Simulation summary

formula, space group, system, method, remark, result, measured
Sr2ZrSnO6, I4/m, -, LDA+U, -, calculated band gap 3.99 eV, -
PdFePtNi9, P4mm, -, PBE, -, formation energy per atom -0.05 eV per atom, -
Sr4V6WO16, I-43m, -, PBE+U, -, largest local magnetic moment (spin contribution) 1.900 Bohr magnetons, -
TiNbN2, P4/mmm, +1% uniaxial deformation along [001], r2SCAN, -, average DOS within approximately ±0.2 eV of the Fermi level 0.427 states/eV per atom; Fermi-surface average of vF 8.464 10⁵ m/s, -
Fe4Co3Pt, Cmmm, -, PBEsol, -, average DOS within approximately ±0.2 eV of the Fermi level 1.022 states/eV per atom; spin polarization around the Fermi energy -70.14 %; largest local magnetic moment (spin contribution) 2.816 Bohr magnetons, -
LiNbO3-type ferrous titanate, -, -, PBEsol, -, mean atomic volume 10.0 Å^3/atom, FeTiO3 (R-3): volume 10.53 Å³/atom (diffraction)
ordered InAl0.5Ga0.5O3, Cm, -0.8% equibiaxial strain in (001), PBEsol, -, unit-cell parameter a 11.98 angstrom; cell parameter along the b axis 3.143 angstrom; unit cell dimension c 5.992 angstrom; mass density 6.255 g/cm^3; average nearest-neighbour interatomic distance 1.925 angstrom; minimum first-shell coordination distance d_min of Ga 1.825 angstrom, -
CoCuSnBi, P3m1, -, PBE, -, mass density 9.677 g/cm^3; average nearest-neighbour interatomic distance 2.593 angstrom; unit-cell parameter a 4.128 angstrom; unit cell dimension c 5.233 angstrom; average of the 8 shortest interatomic distances from the Co site 2.651 angstrom, -
A15 Mo3Os, Pm-3n, -, r2SCAN, -, average DOS within approximately ±0.2 eV of the Fermi level 0.966 states/eV per atom, -
PbTi2SnS6, P4/mmm, -, PBE, -, average DOS within approximately ±0.2 eV of the Fermi level 0.292 states/eV per atom, -
PdAuGe2, Pmn21, -, PBE, -, formation energy per atom -0.18 eV per atom, -
PdNiGe2, Pmn21, -, PET-OMat-S (machine-learned potential), -, mean atomic volume 15.2 Å^3/atom, -
rock-salt indium monoselenide, Fm-3m, -, PBE, -, average DOS within approximately ±0.2 eV of the Fermi level 0.521 states/eV per atom; Fermi-surface average of vF 8.047 10⁵ m/s; orientationally averaged unscreened plasma frequency 6.354 eV; orientationally averaged ρλ figure of merit 10.98 10⁻¹⁶ Ω m², -
MnRh, Pm-3m, -, PBE, -, net magnetization 2.01 μB per atom, -
VPBr, -, "sheet, -1% biaxial strain in its plane", r2SCAN, doubtful, net magnetization 0.22 μB per atom, -
Mg2HgSeTe2, I-4m2, -, PBEsol+D3, -, bulk modulus B0 43 GPa, -
InGaNSb, Pmc21, +1% uniaxial deformation along [001], r2SCAN, -, d_max from Sb to its first coordination shell 2.866 angstrom; average lateral strain -0.294 %, -
Fe5Pt3Ni2, P4/mmm, under 10 GPa pressure, PBEsol, -, net magnetization 1.55 μB per atom, -
Mn5FeSn2, Amm2, -, LDA (VWN), -, calculated band gap 0.00 eV, -
Nb8C5, R-3m, -, SevenNet-l3i5 (machine-learned potential), -, lowest ω_opt(Γ) (< 0 if imaginary) 148.3 cm^-1, -
Co5Ge2Si3, C2/m, -0.75% biaxial strain in the (001) plane, PBEsol, -, net magnetization 0.19 μB per atom, -
HgAs2O6, P-31m, -, PBEsol, -, mean atomic volume 11.6 Å^3/atom, "volume 11.28 Å³/atom (293 K, diffraction)"
GaAl2NP2, P3m1, -, PBE, -, mean atomic volume 17.3 Å^3/atom, -
ZrSiN2O, Cc, on the lattice of GeSiN2O, PBEsol, -, electron effective mass m* 1.64 m_e, -
PdNiSi, P-62m, -, vdW-DF, doubtful: it includes the strain energy of another functional's geometry, formation energy per atom -0.37 eV per atom, -
SrPbTi2O6, Fm-3m, -, r2SCAN, -, electron effective mass m* 0.64 m_e, -
CaF2, Pmc21, -, PBEsol, without LO-TO splitting, highest-frequency Γ mode without LO–TO splitting 406 cm^-1, "CaF2 (fluorite, Fm-3m): highest zone-centre phonon 323 cm⁻¹ (single crystal, 300 K, Raman spectroscopy)"
Li, Im-3m, started as bcc, PBE, -, average DOS within approximately ±0.4 eV of the Fermi level 0.480 states/eV per atom, -
ZrNbN2, Imma, -, r2SCAN, -, d_max from Nb to its first coordination shell 2.249 angstrom, -
RuSi, P63/mmc, -, TPSS, -, mean atomic volume 16.8 Å^3/atom, -
silicon dioxide, P6422, -, PBEsol, -, unit-cell parameter a 5.086 angstrom; unit cell dimension c 5.566 angstrom; mass density 2.400 g/cm^3; average nearest-neighbour interatomic distance 1.617 angstrom; minimum first-shell coordination distance d_min of Si 1.617 angstrom; d_max from Si to its first coordination shell 1.617 angstrom, "a = 5.02, c = 5.48 Å (high-quartz, high-temperature form), density 2.53 g/cm³ (β-quartz, high-temperature form)"
Hf2Zr2Ti3N7, R3m, -, PET-OMAD-S (machine-learned potential), -, lowest ω_opt(Γ) (< 0 if imaginary) 73.65 cm^-1, -